First-principles data

ordered Ge0.125Si0.875 (R3m, no. 160); GFN1-xTB (tight binding); computed energy band gap 0.31 eV
YZrRh4 (F-43m, no. 216), pressure: 15 GPa; DFT (PBEsol); computed energy band gap 0.00 eV
HfSiCSn (Cm, no. 8), pressure: 0.5 GPa; DFT (PBEsol); computed energy band gap 0.00 eV
Zr2MoRu3Si3 (Amm2, no. 38); DFT (PBE); computed energy band gap 0.00 eV
Sr3Ti2ZrO9 (P4/mmm, no. 123), pressure: 2 GPa; revPBE+U; computed energy band gap 2.18 eV
ZrSnS4, sheet; HSEsol; computed energy band gap 1.08 eV
Bi4AsO4Br (C2/m), -3% uniaxial strain along [100]; DFT (PBE) (remark: doubtful: the gap is so narrow that the bands may be crossed or inverted); computed energy band gap 0.11 eV
ordered Cd0.5Zn0.5S0.5Se0.5 (P3m1, no. 156); optB88-vdW; computed energy band gap 0.58 eV [lab value: Cd0.5Zn0.5S0.5Se0.5 (wurtzite, P63mc): band gap = 2.43 eV (film, 300 K, optical transmission)]
PbAl2ZrO6 (P4/mmm, no. 123); HSE06@PBE; computed energy band gap 3.26 eV
NbWMo5 (Fmm2, no. 42); DFT (PBEsol); computed energy band gap 0.00 eV
ordered In0.875Ga0.125Te0.5Se0.5 (Pm, no. 6), ε_[100] = +1%, uniaxial; r2SCAN+D3(BJ); computed energy band gap 0.44 eV
wurtzite ZnSe (P63mc, no. 186); DFT (PBEsol); computed energy band gap 1.27 eV [lab value: band gap = 2.8 eV (wurtzite, 0 K, direct)]
tetragonal NaNbO3 (P4/mbm, no. 127); mBJ; computed energy band gap 2.55 eV [lab value: NaNbO3 (Pbcm): band gap = 3.48 eV]
Bi2STe2 (R3m, no. 160), pressure: 4.5 GPa; DFT (r2SCAN); computed energy band gap 0.70 eV [lab value: Bi2STe2 (R-3m) at ambient pressure: band gap = 0.22 eV (polycrystal, from the Seebeck coefficient against temperature)]
RuCo3NiSi10 (Cm), -2% uniaxial strain along [010]; DFT (PBEsol); computed energy band gap 0.00 eV
Sc3GaN4 (R-3m); LAK; computed energy band gap 1.12 eV
Ta2O5 (Pmm2, no. 25), ε_[100] = -1%, uniaxial; DFT (PBE); computed energy band gap 2.02 eV [lab value: unstrained Ta2O5 (phase not stated): band gap = 3.85 eV (crystalline)]
ordered CuGe0.5Si0.5O3 (R3, no. 146); DFT-LDA; computed energy band gap 0.00 eV
HfSSe, nanosheet; DFT (PBE); computed energy band gap 0.63 eV
ordered PbSe0.5Te0.5 (R3m, no. 160); hybrid DFT (HSE06); computed energy band gap 0.87 eV [lab value: PbSe0.5Te0.5 (alloy, Fm-3m): band gap = 0.3 eV (300 K, optical gap)]
cubic Cs3AlF6 (Fm-3m, no. 225); PBE0@PBE; computed energy band gap 9.58 eV
ordered Ge0.5Si0.5O2 (F-43m, no. 216); GW (G0W0@PBE); computed energy band gap 7.84 eV
Sn3SiGe4 (Cm), -0.75% uniaxial strain along [010]; DFT (PBEsol); computed energy band gap 0.00 eV
CrPS4 (C2/m, no. 12), FM spin arrangement; hybrid DFT (HSE06); computed energy band gap 2.02 eV [lab value: CrPS4 (C2/m): optical gap = 1.4 eV (optical absorption edge)]